Calculated properties

## AgIn4Ga5 (C2)
r²SCAN results
volume per atom: 22 Å³ per atom

## Ba2GaTaO6 (R-3m, #166)
r²SCAN results
volume per atom: 14 Å³ per atom

## La7Rh3 (P63mc, #186)
r²SCAN results
volume per atom: 29 Å³ per atom

## MgFe2(PO4)2(OH)2·8H2O (P-1)
r2SCAN+U results
volume per atom: 9 Å³ per atom
measured: volume 8.58 Å³/atom (diffraction)

## LaPSe4 (P21/m)
r2SCAN+rVV10 results
volume per atom: 29 Å³ per atom

## BaPtBi3 (Pmn21, #31)
r2SCAN+rVV10 results
volume per atom: 31 Å³ per atom

## Sc2MgMo (Pmmm, #47)
r²SCAN results
volume per atom: 21 Å³ per atom

## Cr3B7O13Br (F-43c, #219)
r2SCAN+U results
volume per atom: 9 Å³ per atom
measured: volume 9.30 Å³/atom (diffraction)

## CuGa5Te8 (P-42m)
r2SCAN+rVV10 results
volume per atom: 30 Å³ per atom

## Ce2PuZrN4 (P2/m, #10)
r²SCAN results
volume per atom: 15 Å³ per atom

## CaCu5-type LaCu5 (P6/mmm)
r²SCAN results
volume per atom: 16 Å³ per atom

## Y6Ga2O (P21/c, #14)
r²SCAN results
volume per atom: 25 Å³ per atom

## Li3CeBr6 (C2, #5)
r2SCAN+U results
volume per atom: 28 Å³ per atom

## Na8As2Te (Immm)
r2SCAN+rVV10 results
volume per atom: 24 Å³ per atom

## Ni4Fe4PdS8 (F-43m)
r²SCAN results
volume per atom: 16 Å³ per atom

## Sr2CaMg (I4/mmm, #139)
r²SCAN results
volume per atom: 44 Å³ per atom

## Sc2NiPdSb2 (Pm, #6)
r²SCAN results
volume per atom: 20 Å³ per atom

## Fr4AgBr3 (Cmmm)
r2SCAN+rVV10 results
volume per atom: 51 Å³ per atom

## Sc2HfNiIr2Al3 (Amm2)
r²SCAN results
volume per atom: 17 Å³ per atom

## BaAu2InSn (I-4m2, #119)
r²SCAN results
volume per atom: 26 Å³ per atom

## RbTlNpBr6 (P-31c, #163)
r2SCAN+U results
volume per atom: 41 Å³ per atom

## HfZr3Sn2N2 (P3m1, #156)
r²SCAN results
volume per atom: 17 Å³ per atom

## LiPrTiO4 (P4/nmm)
r²SCAN results
volume per atom: 12 Å³ per atom

## crawfordite (Na3Sr(CO3)(PO4))
r²SCAN results
volume per atom: 13 Å³ per atom
measured: volume 12.51 Å³/atom (diffraction)